- SnSi2S (space group Cm, monoclinic), external pressure of 1.5 GPa: LDA cell volume per atom 20.2 A^3/atom
- LaSbFe2O6 (space group R3, rhombohedral): PBE density of states N(E) averaged over approximately EF ± 0.2 eV 0.407 states/eV per atom, spin polarisation in the vicinity of the Fermi level -99.92 %, maximum local spin moment 3.537 μ_B
- Pb6S5Se (space group C2/m, monoclinic): PET-OMat-S (machine-learned potential) (remark: without LO-TO splitting) top zone-centre optical mode 215 cm⁻¹
- ordered Sc0.4In0.4Al0.2N (space group C2/m, monoclinic): PBEsol electron effective mass m* 0.51 m₀
- NbTi3O8 (space group C2/m, monoclinic): GFN1-xTB (tight binding) cell volume per atom 9.4 A^3/atom
- ordered AgAlSe1.5Te0.5 (space group C2, monoclinic): PBE crystal density 4.923 g/cm³, ⟨dNN⟩ 2.518 Å, lattice constant a 12.83 Å, b lattice parameter 6.081 Å, c-axis lattice parameter 6.179 Å, conventional unit cell angle β 117.4 degrees
- Y2GaP3 (space group P-6m2, hexagonal): WC (remark: doubtful) density of states N(E) averaged over approximately EF ± 0.2 eV 0.294 states/eV per atom
- Li2PtGa (space group F-43m), -3% biaxial strain in the (110) plane: SevenNet-l3i5 (machine-learned potential) cell volume per atom 13.4 A^3/atom [observed: unstrained Li2PtGa (F-43m): volume 13.97 Å³/atom (diffraction)]